Computed values

Hf₅ZrO₂ (C2) was studied in r²SCAN, where its enthalpy of formation equals -1.51 eV atom⁻¹.
Within HSE03, the (001) surface plane of HfTaC₂ (P4/nmm) (9.0 Å thin film) is found to have a work function of 3.28 eV.
Within SevenNet-l3i5 (machine-learned potential), InSnBi (P3m1) (remark: without LO-TO splitting) is found to have a top zone-centre optical mode of 77 cm^-1.
Within r²SCAN, neutral v_{Mg} (site 1 of 2) in Mg₂Zn₆S₇Se (Cm) (32-atom supercell) (remark: doubtful: the moment doesn't fit the electron count, so bands are partly filled on this k-mesh) is found to have a total spin moment per cell of 1.87 μ_B and a largest local magnetic moment (spin contribution) of 0.381 μ_B.
The (010) surface plane of Mg₂Zn₂Se₃Te (Cm) (4.2 Å thin film) was studied in HSE, where its calculated direct band gap equals 3.632 eV.
Ni_{S} in gallium monosulfide (R3̄m) (site fraction 1/14) was studied in MN12-SX, where its calculated width of the largest electronic gap close to E_F equals 1.878 eV and its calculated energy separation between the highest filled and lowest empty states equals 1.878 eV. Measurements on GaS (3-layer polytype, R-3m) find a band gap of 2.55 eV (film, room-temperature photoluminescence).
Within HSE, Ta₈Pt (Fmmm) (remark: doubtful: it includes the strain energy of another functional's geometry) is found to have an enthalpy of formation of -0.19 eV atom⁻¹.
Within DFT-LDA, B_{Si} (site 8 of 9) in Sn₆GeSi₉ (Cm) (site fraction 1/27) is found to have a calculated energy separation between the highest filled and lowest empty states of 0.000 eV.
The (110) surface plane of Pd₄CuAl₃ (P4/mmm) (10.7 Å thin film) was studied in HSE, where its calculated band-gap energy equals 0.00 eV.
Within r2SCAN+SOC, the (001) surface plane of ScPdGa (Pnma) (7.5 Å thin film) is found to have a density of electronic states g(E) within roughly 0.2 eV on either side of the Fermi level of 0.717 states/eV per atom.
The (11-20) surface of PtPd3 (P-6m2) (4.1 Å film) was studied in GGA-PBEsol, where its density of electronic states g(E) within roughly 0.2 eV on either side of the Fermi level equals 2.364 states/eV per atom.
The (010) surface plane of HfMnO₄ (P2/c) (15.4 Å thin film) was studied in r²SCAN (remark: not the ground state), where its calculated band-gap energy equals 1.26 eV.
The (112̄0) surface plane of ScPtSn (P6₃mc) (9.0 Å thin film) was studied in GGA-PBEsol, where its specific surface energy equals 1.48 J m-2.
Neutral Ge_{Sn} in SnGe₆Si (Amm2) (32-atom supercell) was studied in r²SCAN, where its mean outward relaxation of the nearest neighbours around the defect equals -0.128 Å and its maximum host-atom displacement Δr_max equals 0.130 Å.
Within r2SCAN+D3(BJ)-ATM+SOC, the (110) surface of Mg2HfZn3 (P4/mmm) (8.9 Å film) is found to have a work function of 3.88 eV.
Within HISS, an isolated sheet of Mg₂Ga₂S₂Se₃ (P3̄m1) (1L) is found to have an ionization potential (IP) of 5.66 eV.
Ag_{Rh} (next to 1 Co and 6 La) in La₆Rh₂CoPt (R3) (site fraction 1/8) was studied in HSE, where its substitutional energy equals 1.90 eV.
RbMnCl₂Br (I4/mcm) was studied in DFT-LDA, where its largest local magnetic moment (spin contribution) equals 4.650 μ_B.
Sr₂SnS₃ (C2/c) was studied in HSEsol, where its calculated direct band gap equals 2.607 eV.
Sn substituting for Bi (site 1 of 4) in BiBr (P-1) (1 in 16) was studied in GW (G0W0 from r2SCAN), where its calculated energy separation between the highest filled and lowest empty states equals 0.597 eV.
Within EAM (force field), the (10-11) surface of Au7Ag6 (R-3m) (4.6 Å film) is found to have a specific surface energy of 0.92 J m-2.
Within HSE, the (100) surface of Mg3Ru (I4/mmm) (4.1 Å film) is found to have a work function of 3.20 eV.
SrRu2GeP (I4mm) was studied in HSE, where its density of electronic states g(E) within roughly 0.4 eV on either side of the Fermi level equals 0.335 states/eV per atom.
Within PET-OMat-S (machine-learned potential), LaNiBi (F4̄3m) is found to have a wavenumber of the lowest-lying optical phonon at the Brillouin zone centre (negative if imaginary) of 114.9 cm^-1.
Neutral vanadium on the Al site in V₂Al (I4/mmm) (27-atom supercell) was studied in r²SCAN, where its density of electronic states g(E) within roughly 0.4 eV on either side of the Fermi level equals 0.956 states/eV per atom.
Fe₂Ni₃Cu (P4/mmm) was studied in r²SCAN, where its atomic volume equals 11.1 Å³ per atom.
The (101̄0) surface plane of delafossite silver aluminium oxide (R3̄m) (6.7 Å thin film) was studied in r2SCAN+rVV10, where its work function equals 5.45 eV.
Within MS0, Y₃Cu₂ (Cmmm) (remark: doubtful: it includes the strain energy of another functional's geometry) is found to have an enthalpy of formation of -0.21 eV atom⁻¹.
A sheet of Ga2SeS (R3m) (1 layer) was studied in HSE06@PBE, where its calculated band-gap energy equals 3.12 eV.
Within MS0, Mg2Rh5GaB2 (P4/mbm) is found to have a density of electronic states g(E) within roughly 0.4 eV on either side of the Fermi level of 0.253 states/eV per atom.
Within r2SCAN+D3(BJ), Ta2Se (P4/nmm) is found to have a unit cell dimension a of 3.364 Å and a unit-cell edge length c of 9.905 Å. Measurements on it find a = 3.375, c = 9.832 Å (diffraction).
Neutral v_{Hg} (site 2 of 2) in MgCd₂Hg₂S₅ (Imm2) (30-atom supercell) was studied in r²SCAN, where its mean outward relaxation of the nearest neighbours around the defect equals -0.119 Å and its maximum host-atom displacement Δr_max equals 0.156 Å.